{"compound": "ordered Nb4Mo0.5W0.5", "space_group": "No. 2", "method": "HSE12s", "average volume per atom [Å^3/atom]": 17.3}
{"compound": "La2Ba2O2Se3", "space_group": "No. 12", "method": "DFT (LDA)", "average volume per atom [Å^3/atom]": 26.0}
{"compound": "BiCsSeS", "space_group": "No. 8", "method": "PET-OMAD-S (machine-learned potential)", "average volume per atom [Å^3/atom]": 31.4}
{"compound": "HgHfS2", "space_group": "No. 166", "method": "optB88-vdW", "average volume per atom [Å^3/atom]": 27.1}
{"compound": "In2RbIBr2", "space_group": "No. 139", "method": "r2SCAN+SOC", "average volume per atom [Å^3/atom]": 41.3}
{"compound": "Pd6MoMg", "space_group": "No. 123", "method": "PET-OMAD-S (machine-learned potential)", "average volume per atom [Å^3/atom]": 14.7}
{"compound": "K2Na2TiTe4", "space_group": "C222", "method": "HISS", "average volume per atom [Å^3/atom]": 42.1}
{"compound": "BaHfN2", "space_group": "P4/nmm", "method": "B3PW91", "average volume per atom [Å^3/atom]": 17.8}
{"compound": "Pb2Cd2SSe3", "space_group": "No. 156", "method": "HSE12", "average volume per atom [Å^3/atom]": 32.5}
{"compound": "ordered In0.5Ga0.5Se", "space_group": "No. 156", "system": "pressure: 1.5 GPa", "method": "rVV10", "average volume per atom [Å^3/atom]": 26.8}
{"compound": "GaAuSe2", "space_group": "No. 115", "method": "SevenNet-l3i5 (machine-learned potential)", "average volume per atom [Å^3/atom]": 25.9}
{"compound": "Cu3AuSn2", "space_group": "P-3m1", "method": "AM05", "average volume per atom [Å^3/atom]": 16.1}
{"compound": "TaAuZn4", "space_group": "P6/mmm", "method": "r2SCAN+SOC", "average volume per atom [Å^3/atom]": 15.1}
{"compound": "GaSF", "space_group": "R3m", "system": "at 4 GPa", "method": "HSE06+D3", "average volume per atom [Å^3/atom]": 17.6}
{"compound": "NiMgO2", "space_group": "No. 141", "method": "DFT-HSE06", "remark": "not the ground state", "average volume per atom [Å^3/atom]": 9.2}
{"compound": "orthorhombic YLaO3", "space_group": "No. 62", "system": "+1.2% isotropic strain within the (001) plane", "method": "DFT-PBEsol", "average volume per atom [Å^3/atom]": 15.1}
{"compound": "ZrS", "space_group": "P-62m", "method": "DFT-PBEsol", "average volume per atom [Å^3/atom]": 19.2, "lab value": "ZrS (P4/nmm): volume = 19.88 Å³/atom (diffraction)"}
{"compound": "D03 LaMg3", "method": "DFT (LDA)", "average volume per atom [Å^3/atom]": 24.7, "lab value": "volume = 26.16 Å³/atom (diffraction)"}
{"compound": "InAuTe4", "space_group": "No. 12", "system": "-3% isotropic strain within the (001) plane", "method": "DFT-PBEsol", "remark": "doubtful", "average volume per atom [Å^3/atom]": 27.0}
{"compound": "SnHfS2Se2", "space_group": "No. 12", "method": "r2SCAN+rVV10", "average volume per atom [Å^3/atom]": 24.7}
{"compound": "Zn2Cd2LaBa", "space_group": "No. 164", "method": "DFT-HSE06", "average volume per atom [Å^3/atom]": 28.8}
{"compound": "TlCu2InCl6", "space_group": "R-3", "method": "DFT-PBEsol", "average volume per atom [Å^3/atom]": 27.0}
{"compound": "SnS2", "space_group": "No. 166", "system": "-1.6% isotropic strain within the (0001) plane", "method": "PET-MAD-S 1.6+D3(BJ) (machine-learned potential)", "average volume per atom [Å^3/atom]": 22.5}
{"compound": "Ag2B2TeS2Se", "space_group": "No. 5", "system": "+3.6% isotropic strain within the (001) plane", "method": "DFT-PBEsol", "average volume per atom [Å^3/atom]": 18.5}
{"compound": "Al7P2As3Sb2", "space_group": "No. 160", "system": "-3% isotropic strain within the (10-10) plane", "method": "PET-MAD-S 1.6 (machine-learned potential)", "average volume per atom [Å^3/atom]": 23.0}
{"compound": "Cd5SSe3Te", "space_group": "R3m", "system": "at 8 GPa", "method": "DFT-HSE06", "average volume per atom [Å^3/atom]": 26.0}
{"compound": "Sn2AgSc", "space_group": "No. 123", "method": "rMS-RPBEl", "average volume per atom [Å^3/atom]": 21.6}
{"compound": "W3VCN3", "space_group": "No. 38", "method": "DFT-r2SCAN", "average volume per atom [Å^3/atom]": 9.9}
{"compound": "LuNi2B2C", "space_group": "I4/mmm", "system": "+1.5% uniaxial strain along [001]", "method": "SCAN", "average volume per atom [Å^3/atom]": 10.4}
{"compound": "AuRb2Cl", "space_group": "No. 160", "method": "DFT-PBEsol", "average volume per atom [Å^3/atom]": 37.5}
{"compound": "ZnLi2GeSe4", "space_group": "No. 121", "method": "DFT-HSE06", "average volume per atom [Å^3/atom]": 23.2, "lab value": "ZnLi2GeSe4 (Pc): volume = 23.15 Å³/atom (296 K, diffraction)"}
{"compound": "Ta3AlC2", "space_group": "P63/mmc", "method": "DFT-HSE06", "average volume per atom [Å^3/atom]": 13.1, "lab value": "volume = 13.32 Å³/atom (293 K, diffraction)"}